monoclinic Mn$_{2}$O$_{14}$P$_{4}$Si in C2/c by r²SCAN+U -> electron occupation of the 2p subshell per oxygen atom 4.9, centroid of the occupied O 2p PDOS (E$_{VBM}$ = 0) -4.56 eV
monoclinic Au$_{8}$Zn$_{3}$ in C2/m by r2SCAN -> ρ × λ (worst axis) 12.5 ×10⁻¹⁶ Ω m²
orthorhombic Ca$_{2}$SnZn$_{3}$ in Fmmm by r2SCAN -> Fermi-level density of states 0.36 per eV per atom
orthorhombic NbRbS$_{3}$ in Cmc2$_{1}$ by HSE06 -> calculated energy gap 1.30 eV
monoclinic Na$_{3}$O$_{6}$ScTm$_{2}$ in C2/m by r2SCAN -> mean atomic volume 12.7 Å³/atom
Y2Mg17Ru4 in I-42m by r2SCAN -> principal component of the electric field gradient at the yttrium site 3.42 ×10²¹ V/m², EFG asymmetry parameter η at the Y site 0.23, principal component of the electric field gradient at the ruthenium site 11.7 ×10²¹ V/m², EFG asymmetry parameter η at the Ru site 0.12, magnitude of e²qQ/h at the Ru site 130 MHz, highest Ru NQR frequency 38.9 MHz
ZnCrTeO6 in P-31c by r2SCAN -> average Bader volume of Zn 9.3 Å^3, average Bader volume of Cr 6.8 Å^3, average Bader volume of Te 8.5 Å^3, average Bader volume of O 12.1 Å^3
CrNiAs in P-62m by r2SCAN -> Cr 3d projected DOS at the Fermi level (states/eV per Cr atom) 0.26, Ni 3d projected DOS at the Fermi level (states/eV per Ni atom) 0.32, As 4s projected DOS at the Fermi level (states/eV per As atom) 0.014, As 4p projected DOS at the Fermi level (states/eV per As atom) 0.15
tetragonal Bi$_{2}$FeHf$_{4}$ in I4/mcm by r2SCAN -> magnetic moment on the iron atom 1.67 μ_B
rhombohedral Au$_{2}$Ba$_{3}$ in R$\bar{3}$c by r2SCAN -> mean atomic volume 44.2 Å³/atom
WNiPd4 in C2/c by r2SCAN -> formation energy per atom 0.01 eV/atom
cubic CCo$_{6}$Mo$_{6}$ in Fd$\bar{3}$m by r2SCAN (remark: metallic, and in good metals electrons carry most of the heat) -> B/G 2.67, P-wave velocity V$_{P}$ 6.38 km s⁻¹, shear wave velocity 3.19 km s⁻¹, Debye sound velocity v$_{D}$ 3.58 km s⁻¹, θ$_{D}$ 460 K, minimum lattice thermal conductivity κ$_{min}$ 1.3 W/m·K; vs experimental value: Debye temperature 481 K (calorimetric, T^3 term of low-temperature specific heat)
orthorhombic Co$_{3}$O$_{12}$P$_{3}$Sr in Imma by r²SCAN+U -> electron occupation of the 3d subshell per cobalt atom 7.0, centroid of the occupied Co 3d PDOS (E$_{VBM}$ = 0) -3.39 eV, electron occupation of the 3p subshell per phosphorus atom 1.0, centroid of the occupied P 3p PDOS (E$_{VBM}$ = 0) -5.95 eV, electron occupation of the 2p subshell per oxygen atom 5.1, centroid of the occupied O 2p PDOS (E$_{VBM}$ = 0) -3.82 eV
orthorhombic AcN$_{5}$Si$_{3}$ in P2$_{1}$2$_{1}$2$_{1}$ by r2SCAN -> minimum Si–N interatomic distance 1.68 Å, minimum Ac–N interatomic distance 2.51 Å
orthorhombic As$_{2}$Rh$_{3}$Sr$_{3}$ in Pnma by r2SCAN -> electron occupation of the 4d subshell per rhodium atom 8.7, band center ε_4d − E$_{F}$ of occupied Rh states -2.18 eV, electron occupation of the 4s subshell per arsenic atom 1.6, band center ε_4s − E$_{F}$ of occupied As states -11.66 eV, electron occupation of the 4p subshell per arsenic atom 3.9, band center ε_4p − E$_{F}$ of occupied As states -3.86 eV
rhombohedral LaMn$_{2}$O$_{12}$Sr$_{3}$Ti$_{2}$ in R$\bar{3}$m by r²SCAN+U -> net magnetization 0.00 Bohr magnetons per atom
cubic Cs$_{2}$F$_{6}$PbSr in Fm$\bar{3}$m by r2SCAN -> calculated energy gap 5.32 eV
La2Ni4AlP3 in P-4m2 by r2SCAN -> ε″ (interband, 0.5 eV) 59, ε″ (interband, 0.75 eV) 28, ε″ (interband, 1 eV) 17, ε″ (interband, 1.25 eV) 16, ε″ (interband, 1.5 eV) 15, ε″ (interband, 2 eV) 13
triclinic Ba$_{2}$ClCo$_{4}$O$_{7}$ in P$\bar{1}$ by r²SCAN+U -> volume dependence of the magnetic moment, ∂ln m/∂ln V 0.84, bulk modulus (K) 72.7 GPa
orthorhombic CuMn$_{3}$Pt$_{4}$ in Pmmm by r2SCAN -> Fermi-level density of states 0.23 per eV per atom
hexagonal Cu$_{4}$Si$_{2}$Zr$_{3}$ in P$\bar{6}$2m by r2SCAN -> minimum Cu–Si interatomic distance 2.43 Å, nearest-neighbour Cu–Cu distance 2.53 Å, minimum Zr–Cu interatomic distance 2.60 Å
orthorhombic HgRbS$_{3}$Y in Cmcm by r²SCAN+rVV10 -> electron effective mass m$_{n}$* (density of states) 0.36 m_0, N$_{c}$ at 300 K 5.5e+18 cm⁻³, gap to the next-higher conduction band 0.83 eV, hole effective mass m$_{h}$* 1.4 m_0, hole DOS mass m$_{dh}$ 2.0 m_0, effective valence band density of states (300 K) 7.3e+19 cm⁻³
tetragonal AsBi$_{5}$Ca$_{8}$ in I$\bar{4}$ by r²SCAN+rVV10 (remark: metallic, and in good metals electrons carry most of the heat) -> B/G 2.22, P-wave velocity V$_{P}$ 3.38 km s⁻¹, shear wave velocity 1.79 km s⁻¹, Debye sound velocity v$_{D}$ 2.00 km s⁻¹, θ$_{D}$ 191 K, minimum lattice thermal conductivity κ$_{min}$ 0.40 W/m·K
tetragonal CoPtSc$_{2}$ in P4/mmm by r2SCAN -> calculated SOC-corrected band gap 0.00 eV